First-principles data

| Formula | Symmetry | System | Theory | Remark | Result | experiment |
|---|---|---|---|---|---|---|
| titanium nitride | - | neutral native N interstitial (N_i), Ti-rich limit, 54-atom supercell | PET-MAD-S 1.6 (machine-learned potential) | - | E_form 8.20 eV | - |
| ferroelectric orthorhombic zirconia(100) surface | - | 13.1-Å-thick slab | r²SCAN0 | - | ionization potential (IP) 8.99 eV | - |
| rock-salt NaBr | Fm-3m | - | r2SCAN | - | average volume per atom 26.4 A^3/atom | volume 26.65 Å³/atom (305 K, diffraction) |
| Hf5S2Se8 | P3m1 | Se-site Sb (SbSe) (site 2 of 8), x_Sb = 12.5% | LDA | doubtful | net spin magnetisation per cell 0.225 Bohr magnetons; largest atomic spin magnetic moment 0.053 Bohr magnetons | - |
| galena (PbS) | Fm-3m | (110) surface, 4.2 Å film | LDA | - | ionization potential (IP) 5.02 eV | PbS (Fm-3m): ionisation energy 5 eV (photoemission threshold) |
| double perovskite Ba2LuNbO6 | - | - | PBE | - | cell parameter a 8.447 Å | - |
| SnGeSeTe | Pmc21 | - | PBEsol | - | harmonic mean of the directional hole effective masses 0.256 m_0 | - |
| Na4PdPtAs4(100) surface | C2/m | 6.8-Å-thick slab | PW91 | doubtful | electronic density of states near the Fermi level (within about 0.2 eV) 0.113 states/eV per atom | - |